Simulation summary

PBE+U run on zinc-blende CoO (F-43m) finished: mean atomic volume = 12.2 Å^3/atom [measured: CoO (Fm-3m): volume 9.68 Å³/atom (diffraction)]
PBE run on picotpaulite (TlFe2S3) finished: mean atomic volume = 22.3 Å^3/atom [measured: volume 22.03 Å³/atom (diffraction)]
r2SCAN+U run on ZrSnF6 (No. 148) finished: mean atomic volume = 20.5 Å^3/atom [measured: ZrSnF6 (P2/c): volume 13.83 Å³/atom (295 K, diffraction)]
r2SCAN run on Ca2CdP2 (Cmc21) finished: mean atomic volume = 23.8 Å^3/atom [measured: volume 23.95 Å³/atom (296 K, diffraction)]
PBE run on Cs2Mn3Se4 (No. 72) finished: mean atomic volume = 29.4 Å^3/atom
r2SCAN+D4 run on BiTeBr (P3m1) finished: mean atomic volume = 35.6 Å^3/atom
r2SCAN+U run on NiCl2 (Pnnm) finished: mean atomic volume = 19.4 Å^3/atom [measured: NiCl2 (R-3m): volume 20.31 Å³/atom (diffraction)]
optB86b-vdW run on GeAs4Te7 (No. 156) finished: mean atomic volume = 27.8 Å^3/atom
r2SCAN run on LiTiRhAs (No. 216) finished: mean atomic volume = 14.0 Å^3/atom
HSEsol run on Cs2PdI2Cl4 (No. 139) finished: mean atomic volume = 32.3 Å^3/atom [measured: volume 33.15 Å³/atom (diffraction)]
r2SCAN+U run on CuNi2O3 (No. 63) finished: mean atomic volume = 9.4 Å^3/atom
r2SCAN+U run on BaFe2O4 (barium monoferrite) (No. 5) finished: mean atomic volume = 16.3 Å^3/atom [measured: BaFe2O4 (Cmc21): volume 15.47 Å³/atom (diffraction)]
r2SCAN+rVV10 run on Li4Mn3CrO8 (R-3m) finished: mean atomic volume = 8.8 Å^3/atom
r2SCAN run on LiH4BO4 (I-4) finished: mean atomic volume = 7.7 Å^3/atom [measured: LiH4BO4 (Pbca): volume 7.80 Å³/atom (diffraction)]
PBEsol run on LaNi3 (No. 166) finished: mean atomic volume = 14.6 Å^3/atom [measured: volume 15.56 Å³/atom (diffraction)]
r2SCAN run on MgMnSn (No. 129) finished: mean atomic volume = 20.9 Å^3/atom
PBE run on Ba2AuAlGe2 (No. 44) finished: mean atomic volume = 28.9 Å^3/atom
r2SCAN run on RbKBi2O4 (No. 5) finished: mean atomic volume = 20.3 Å^3/atom
r2SCAN+rVV10 run on Cs2AgAu (No. 225) finished: mean atomic volume = 38.7 Å^3/atom
r2SCAN run on K2Co2W2O9 (No. 139) finished: mean atomic volume = 12.7 Å^3/atom
r2SCAN run on CaCu2O4 (I41/a) finished: mean atomic volume = 10.9 Å^3/atom
r2SCAN+rVV10 run on BiRhSe2S (No. 62) finished: mean atomic volume = 22.3 Å^3/atom
r2SCAN run on Li3Sc2Zr2S8 (P-3m1) finished: mean atomic volume = 19.0 Å^3/atom
r2SCAN+rVV10 run on AcBN2 (R-3c) finished: mean atomic volume = 14.1 Å^3/atom
r2SCAN+rVV10 run on TlSbTe2 (thallium antimony telluride) (No. 164) finished: mean atomic volume = 33.8 Å^3/atom [measured: TlSbTe2 (R-3m): volume 32.93 Å³/atom (diffraction)]
HSE06 run on cubic perovskite sodium magnesium fluoride finished: mean atomic volume = 11.9 Å^3/atom [measured: NaMgF3 (Pnma): volume 11.15 Å³/atom (4 K, diffraction)]
r2SCAN run on Ca2CdAs2 (Cmc21) finished: mean atomic volume = 25.5 Å^3/atom [measured: volume 25.44 Å³/atom (296 K, diffraction)]
r2SCAN+rVV10 run on KPt2ScS6 (No. 162) finished: mean atomic volume = 24.3 Å^3/atom
r2SCAN run on ZrNi4B2 (No. 136) finished: mean atomic volume = 10.3 Å^3/atom
r2SCAN run on Zr2Ni2In (No. 136) finished: mean atomic volume = 17.1 Å^3/atom
r2SCAN run on ThAl3 (Pm-3m) finished: mean atomic volume = 21.6 Å^3/atom
r2SCAN run on Ba2HfTiO6 (P4mm) finished: mean atomic volume = 13.8 Å^3/atom